| crystal | space group | case | theory | remark | result | expt. |
|---|---|---|---|---|---|---|
| Zr2AlSb | Pmn21 | - | GGA-PBEsol | - | enthalpy of formation -0.61 eV atom⁻¹ | - |
| Ni2Ga2S4Br3Cl | - | sheet | DFT-LDA | - | E_vac − E_F 5.79 eV | - |
| alpha-Sn(001) surface | - | 9.8 Å film, hydrogen-capped | PBE+D3(BJ) | - | valence band maximum below the vacuum level 4.66 eV | - |
| WMoS3Se | P3m1 | neutral S-on-Se antisite, 24-atom cell, from the pure elements | PET-OMAD-S (machine-learned potential) | doubtful: it includes the strain energy of another functional's geometry | E_form -0.42 eV | - |
| CsSrBr3(100) surface | Pnma | 4.2 Å film | GGA-PBEsol | - | EA 2.34 eV | - |
| α-V2O5 | - | nitrogen incorporated on the oxygen sublattice (1-fold site), 10% N | PBE+D3(BJ) | - | calculated largest energy gap near the Fermi level 0.391 eV; calculated energy gap between occupied and unoccupied states 0.000 eV | undoped V2O5 (Pmmn): band gap 2.06 eV (powder, diffuse reflectance) |
| ZrSiO4 | I41/amd | (110) surface, 7.1 Å film | RPBE | - | EA 3.52 eV | - |
| Zn2SSe(010) surface | Pmc21 | 6.8 Å film | GGA-PBEsol | - | calculated minimum direct energy gap 1.827 eV | - |
| InGaS2 | R3m | ultrathin sheet, 2 layers | PBE+D3(BJ) | - | CBM effective mass 0.21 mₑ | - |
| Hf2TiS6 | C2/m | ultrathin sheet, 1 layer | r²SCAN | - | calculated energy gap 0.83 eV | - |
| wurtzite MgTe(10-10) surface | P63mc | 12.0 Å film | PBE+D3 | - | valence band maximum below the vacuum level 5.99 eV | - |
| BiSbNb2Cl16 | C2 | - | r2SCAN+rVV10 | - | calculated energy gap 1.71 eV | - |
| WMoS2Se2 | P-6m2 | - | HSE06@PBE | - | calculated largest energy gap near the Fermi level 0.963 eV; calculated energy gap between occupied and unoccupied states 0.963 eV | WMoS2Se2 (alloy, P63/mmc): optical gap 1.74 eV (nanostructure, UV-Vis absorbance) |
| Hf2ZrCN | R3m | - | optB88-vdW | doubtful: it includes the strain energy of another functional's geometry | enthalpy of formation -1.26 eV atom⁻¹ | - |
| Mg4SSe3 | R3m | (11-20) surface, 6.2 Å film | DFT-LDA | - | EA 3.52 eV | - |
| Pb4HfTiSn2O12 | I4mm | - | HSEsol | - | calculated energy gap 3.35 eV | - |
| MnP-type RuAs(001) surface | - | 9.5 Å film | DFT-LDA | - | electronic density of states near the Fermi level (within about 0.2 eV) 0.769 states/eV per atom | - |
| HfZrN2 | P-3m1 | neutral vacancy on the hafnium sublattice (site 1 of 2), 36-atom cell, from the pure elements | GGA-PBEsol | doubtful | E_form 2.95 eV | - |
| TiRuO4 | Cmmm | - | GGA-PBEsol | - | volume 10.4 Å^3/atom | - |
| C54 TiSi2 | - | vanadium incorporated on the titanium sublattice, 25% V | revTPSS | - | electronic density of states near the Fermi level (within about 0.4 eV) 0.315 states/eV per atom | - |
| Nb3Te4 | P63/m | (0001) surface, 3.6 Å film | optB88-vdW | doubtful: it includes the strain energy of another functional's geometry | surface energy σ 0.53 J/m² | - |
| Pt2SiGe | Pmc21 | - | WC | - | electronic density of states near the Fermi level (within about 0.4 eV) 0.252 states/eV per atom | - |
| Al4GeO8 | C2/m | - | r²SCAN | - | volume 9.9 Å^3/atom | - |
| Y3In2Al2GaN8 | Cm | neutral N vacancy (next to 2 Al, 1 Ga and 3 Y), 32-atom cell, from the pure elements | r²SCAN | - | E_form 3.80 eV | - |
| Hf3ZrO8 | Amm2 | niobium incorporated on the hafnium sublattice (site 1 of 2), 1 in 6 | GGA-PBE | - | M_tot per cell 1 μB; maximum atom-resolved spin moment 0.455 μB | - |
| In4AlGaAs6 | C222 | - | DFT-LDA | doubtful: it includes the strain energy of another functional's geometry | energy of mixing ΔE_mix (reference states: In2GaAs3 and In2AlAs3, both in space group I-4m2) 1.366 meV/atom | - |
| TiMoNi4 | F-43m | - | GGA-PBEsol | - | cell length a 6.596 angstrom | - |
| A15 V3Sn | Pm-3n | lead incorporated on the tin sublattice, 12.5% Pb | LDA (VWN) | doubtful | electronic density of states near the Fermi level (within about 0.4 eV) 1.230 states/eV per atom | - |
| Ta3Se5S | - | sheet | GGA-PBE | doubtful: it includes the strain energy of another functional's geometry | mixing energy relative to isostructural TaS2 and TaSe2 sheets -0.348 meV/atom | - |
| TaNbCN | I-4m2 | - | DFT-LDA | - | electronic density of states near the Fermi level (within about 0.4 eV) 0.405 states/eV per atom | - |
| Heusler ScCu2In(110) surface | - | 8.9 Å film | GGA-PBE | - | electronic density of states near the Fermi level (within about 0.2 eV) 0.572 states/eV per atom | - |
| Mg3H4O5 | P-3m1 | neutral O vacancy (site 2 of 3), 48-atom cell, from the pure elements | r2SCAN+D3(BJ) | doubtful: it includes the strain energy of another functional's geometry | E_form 4.25 eV | - |